DFT results

According to HSE, Al4AsS3 [I4/mmm] (+3.6% uniaxial strain parallel to [001]) has a theoretical band gap of 0.00 eV.

At the OFR2 level, TiCoIrAl [Pmmm] shows a theoretical band gap of 0.00 eV.

According to vdW-DF-C09, NaScSeTe [R3m] has a theoretical band gap of 0.68 eV.

At the r²SCAN+rVV10 level, CaNiF6 [R-3] (+4.5% uniaxial strain along [1-100]) shows a theoretical band gap of 2.22 eV.

At the WC level, SrZnO2 [R-3m] shows a theoretical band gap of 2.34 eV. Experiment gives SrZnO2 (Pnma) a band gap of 3.95 eV (nanostructure, optical absorption edge).

At the optB88-vdW level, W2SiGe [P2/m] shows a theoretical band gap of 0.00 eV.

At the PBE0-1/3 level, α-SnS [Pnma] (P = 3 GPa) shows a theoretical band gap of 1.94 eV. In experiments on SnS (Pnma) at ambient pressure, the band gap is 1.08 eV (300 K, optical absorption).

According to MVS, In2Ga2AsSbP2 [Pm] (P = 2 GPa) has a theoretical band gap of 1.26 eV.